Within hybrid DFT (HSE06), Cu2Sc3GaO8 [R-3m] (-1.5% biaxial strain in the (11-20) plane) is found to have a magnetic moment of 0.14 Bohr magnetons per atom.
C54 TiGe2 was studied in optB88-vdW, where its atomic volume equals 16.8 A^3/atom. In the lab, TiGe2 (Fddd) shows a volume of 15.97 Å³/atom (diffraction).
CdZnNI [R3m] was studied in SevenNet-0 (machine-learned potential), where its atomic volume equals 21.2 A^3/atom.
the Ti-Ga-Al compound Ti4GaAl3 [Pmmm] (+1.5% biaxial strain in the (010) plane, other dimensions held) was studied in DFT (PBE), where its Fermi-level density of states equals 0.875 states/eV per atom and its average of the two in-plane principal stresses (tension taken as positive) equals 3.832 GPa.
Within DFT (PBE), the gallium aluminum arsenide GaAl5As6 [Pmm2] is found to have a calculated direct band gap of 1.469 eV.
the indium aluminum arsenide In4AlAs5 [I-4m2] (-2.4% uniaxial strain along [100]) was studied in DFT (PBEsol), where its atomic volume equals 26.8 A^3/atom.
Within GFN1-xTB (tight binding), Ga3AlO6 [R3] (-1% biaxial strain in the (0001) plane) is found to have a ΔE vs. the undeformed cell of 1.970 meV atom⁻¹ and an average of the two in-plane principal stresses (tension taken as positive) of -3.108 GPa.
the platinum silicide Pt2Si3 [P6_3/mmc] (+1.6% biaxial strain in the (0001) plane) was studied in MACE-MPA-0 (machine-learned potential), where its atomic volume equals 16.4 A^3/atom.
Within DFT (PBEsol), the molybdenum tungsten sulfide MoWS4 [P2_1/c] (at 5 GPa) is found to have a mean density of states in a window of roughly ±0.4 eV centred on EF of 0.990 states/eV per atom and a largest atomic spin magnetic moment of 0.000 μB.
Within PET-OMAD-S (machine-learned potential), the indium sodium oxide InNaO [P4/mmm] is found to have an atomic volume of 16.7 A^3/atom.
Within DFT (PBE), GeSi6C7 [R3m] is found to have a calculated Eg of 1.72 eV.
the tin silicide SnSi5 [I-4m2] (on the lattice of GeSi5) was studied in PET-OMat-S (machine-learned potential), where its K0 equals 105 GPa.
Within PET-OMat-S+D3(BJ) (machine-learned potential), InBAlN3 [P2_1] is found to have an atomic volume of 9.9 A^3/atom.
Within DFT (PBE), SrAl2ZrO6 [P4/mmm] (at 4 GPa) is found to have an atomic volume of 10.1 A^3/atom.
hexagonal Co2Ge [P63/mmc] was studied in TPSS, where its mean density of states in a window of roughly ±0.2 eV centred on EF equals 0.963 states/eV per atom.
Within DFT (PBE), L10 CoPd is found to have a magnetic moment of 1.13 Bohr magnetons per atom. As measured, CoPd (Fm-3m) has a saturation moment per atom of 1.16 μB (extrapolated to 0 K and infinite field, magnetic induction).